Simulation summary

Within rev-vdW-DF2, a two-dimensional crystal of ordered Sn₀.₅Ge₀.₅Se (remark: without LO-TO splitting) is found to have a maximum zone-center phonon frequency (no LO-TO splitting) of 212 cm^-1.
Within PET-OMat-S+D3(BJ) (machine-learned potential), As₂Te₃ (C2/m, no. 12) (+1.6% uniaxial strain along [100]) (remark: without LO-TO splitting) is found to have a maximum zone-center phonon frequency (no LO-TO splitting) of 198 cm^-1. Experimentally, unstrained As2Te3 (alpha, monoclinic, C2/m) has a highest zone-centre phonon of 200 cm⁻¹ (powder, 300 K, Raman spectroscopy).
Al₂O₃ (P-3m1, no. 164) was studied in MACE-MPA-0 (machine-learned potential) (remark: without LO-TO splitting), where its maximum zone-center phonon frequency (no LO-TO splitting) equals 696 cm^-1. Experiment gives Al2O3 (corundum, R-3c) a highest zone-centre phonon of 751 cm⁻¹ (ceramic, Raman backscattering).
FeCoPdNi (Pmm2, no. 25) was studied in EAM (force field) (remark: without LO-TO splitting), where its maximum zone-center phonon frequency (no LO-TO splitting) equals 291 cm^-1.
Within r²SCAN, WSi₂ (P6₄22, no. 181) (on the lattice of CrSi2) (remark: without LO-TO splitting) is found to have a maximum zone-center phonon frequency (no LO-TO splitting) of 518 cm^-1. Experimentally, WSi2 (I4/mmm) has a highest zone-centre phonon of 450 cm⁻¹ (film, Raman scattering).
ordered Sc₀.₅Al₀.₅N (R-3m, no. 166) was studied in PBE (remark: without LO-TO splitting), where its maximum zone-center phonon frequency (no LO-TO splitting) equals 668 cm^-1.
Within PBE, HfTiO4 (I-4m2) (-0.8% biaxial strain in the (001) plane) (remark: without LO-TO splitting) is found to have a maximum zone-center phonon frequency (no LO-TO splitting) of 679 cm^-1.
As (Cmce) (at 2 GPa) was studied in LDA (remark: without LO-TO splitting), where its maximum zone-center phonon frequency (no LO-TO splitting) equals 250 cm^-1. As measured, As (orthorhombic black-phosphorus type, Cmce) at ambient pressure has a highest zone-centre phonon of 257.9 cm⁻¹ (polarised Raman spectroscopy).
Ni₂CuSn (F-43m, no. 216) was studied in PET-OMat-S (machine-learned potential) (remark: without LO-TO splitting), where its maximum zone-center phonon frequency (no LO-TO splitting) equals 218 cm^-1.
Within CHGNet 0.3.0 (machine-learned potential), a two-dimensional crystal of GaSe (remark: without LO-TO splitting) is found to have a maximum zone-center phonon frequency (no LO-TO splitting) of 179 cm^-1.
AlN (Fm-3m, no. 225) (-3% biaxial strain in the (001) plane, other dimensions held) was studied in PBEsol (remark: without LO-TO splitting), where its maximum zone-center phonon frequency (no LO-TO splitting) equals 599 cm^-1. Measurements on AlN (F-43m) find a highest zone-centre phonon of 646 cm⁻¹ (film, infrared spectroscopic ellipsometry).
Within r²SCAN, BaS2 (I4/mmm) (remark: without LO-TO splitting) is found to have a maximum zone-center phonon frequency (no LO-TO splitting) of 503 cm^-1. Experiment gives BaS2 (C2/c) a highest zone-centre phonon of 474 cm⁻¹ (nanostructure, Raman).
Ta2O5 (Cmmm) (+1.6% biaxial strain in the (001) plane, other dimensions held) was studied in PET-OMAD-S (machine-learned potential) (remark: without LO-TO splitting), where its maximum zone-center phonon frequency (no LO-TO splitting) equals 765 cm^-1.
Pb2Ge5Si5 (P3m1) was studied in PET-OMat-S (machine-learned potential) (remark: without LO-TO splitting), where its maximum zone-center phonon frequency (no LO-TO splitting) equals 420 cm^-1.
ordered Sc₀.₅In₀.₅N (R-3m, no. 166) (-4.5% uniaxial strain along [0001]) was studied in r²SCAN (remark: without LO-TO splitting), where its maximum zone-center phonon frequency (no LO-TO splitting) equals 615 cm^-1.
Within PBEsol, LiRuIn₂ (Fm-3m, no. 225) (remark: without LO-TO splitting) is found to have a maximum zone-center phonon frequency (no LO-TO splitting) of 346 cm^-1.
A two-dimensional crystal of Bi₂Se₃ was studied in PBE (remark: without LO-TO splitting), where its maximum zone-center phonon frequency (no LO-TO splitting) equals 175 cm^-1.
Within PET-MAD-S 1.6+D3(BJ) (machine-learned potential), rhombohedral GaLaO₃ (R-3c, no. 167) (+1.2% biaxial strain in the (0001) plane) (remark: without LO-TO splitting) is found to have a maximum zone-center phonon frequency (no LO-TO splitting) of 692 cm^-1.
L12 NbRu₃ (Pm-3m, no. 221) (-1.6% biaxial strain in the (001) plane) was studied in CHGNet 0.3.0 (machine-learned potential) (remark: without LO-TO splitting), where its maximum zone-center phonon frequency (no LO-TO splitting) equals 129 cm^-1.
Hg₂MgSTe₂ (Imm2, no. 44) (+2% uniaxial strain along [100], other dimensions held) was studied in PBEsol (remark: without LO-TO splitting), where its maximum zone-center phonon frequency (no LO-TO splitting) equals 300 cm^-1.
Pb₂SnTiO₆ (Fm-3m, no. 225) was studied in PBEsol (remark: without LO-TO splitting), where its maximum zone-center phonon frequency (no LO-TO splitting) equals 801 cm^-1.
SC16 GaAs (at 1 GPa) was studied in GFN1-xTB (tight binding) (remark: without LO-TO splitting), where its maximum zone-center phonon frequency (no LO-TO splitting) equals 234 cm^-1. Experiment gives GaAs (F-43m) at ambient pressure a highest zone-centre phonon of 269 cm⁻¹ (far-infrared ellipsometry).
SiGe7 (P3m1) was studied in MACE-MPA-0 (machine-learned potential) (remark: without LO-TO splitting), where its maximum zone-center phonon frequency (no LO-TO splitting) equals 343 cm^-1.
Within EAM (force field), Ag8Cu7Al (P3m1) (remark: without LO-TO splitting) is found to have a maximum zone-center phonon frequency (no LO-TO splitting) of 267 cm^-1.